Computed values

Formula & Symmetry & Case & experiment & Theory & Volume [Å³/atom] \\
\hline
Sr2SnTiO6 & Fm-3m & - & - & GGA-PBEsol & 13 \\
WMo & Cmmm & +0.75% biaxial strain in the (010) plane & - & PW91 & 16 \\
CuZr & R-3m & - & - & GGA-PBE & 18 \\
MnCoAl$_2$ & P4/mmm, No. 123 & +2.4% (110) biaxial strain & - & GGA-PBEsol & 12 \\
Cs$_2$Zn$_3$N$_2$Se & P6/mmm, No. 191 & at 3 GPa & - & DFT-LDA & 25 \\
Ga$_2$PAs & Cm, No. 8 & -1% (100) biaxial strain & - & DFT-LDA & 21 \\
CuFeNi$_4$O$_8$ & F$\bar{4}$3m, No. 216 & - & - & PBE+U & 10 \\
Ba$_3$Ti$_2$SnO$_9$ & Cmmm, No. 65 & -0.75% (010) biaxial strain & - & SevenNet-0 (machine-learned potential) & 14 \\
HfZr$_2$CN$_2$ & I4mm, No. 107 & +2.4% (001) biaxial strain & - & GGA-PBE & 13 \\
TaW$_4$ & C2/m, No. 12 & +2.4% (001) biaxial strain & - & GGA-PBEsol & 16 \\
SnGe & I$\bar{4}$m2, No. 119 & -1% (110) biaxial strain & - & DFT-LDA & 22 \\
zirconium orthosilicate (ZrSiO$_4$) & C222$_1$, No. 20 & - & ZrSiO4 (I41/amd): volume 10.91 Å³/atom (diffraction) & SevenNet-0 (machine-learned potential) & 22 \\
TlGe3VO9 & P-6c2 & - & - & PBE+U & 15 \\
K$_2$TaNbS$_6$ & Pmm2, No. 25 & - & - & GGA-PBE & 26 \\
rock-salt tin antimonide & Fm$\bar{3}$m, No. 225 & - & volume 28.79 Å³/atom (diffraction) & DFT-LDA & 28 \\
NaCl-type yttrium monoselenide & - & at 1 GPa & YSe (Fm-3m) at ambient pressure: volume 23.76 Å³/atom (diffraction) & GGA-PBEsol & 23 \\
B2 IrAl & Pm$\bar{3}$m, No. 221 & at 1.5 GPa & - & r²SCAN & 13 \\
ZrTa5C6 & P-3m1 & +1% uniaxial strain along [11-20] & - & PET-OMat-S (machine-learned potential) & 12 \\
La$_2$CoIn$_5$Ga$_5$ & I$\bar{4}$m2, No. 119 & -1% (100) biaxial strain & - & GGA-PBE & 24 \\
MoRu$_2$Al & Fm$\bar{3}$m, No. 225 & - & - & r²SCAN & 14 \\
MnFeNi$_2$P$_2$ & Pmn2$_1$, No. 31 & -1% (001) biaxial strain & - & PET-OMat-S (machine-learned potential) & 11 \\
NbN & Fm-3m & - & volume 10.57 Å³/atom (diffraction) & r²SCAN & 11 \\
Ir5Rh5Ni2B3 & Pmma & - & - & GGA-PBE & 12 \\
Cd2NF & R-3m & +1% uniaxial strain along [0001] & - & WC & 14 \\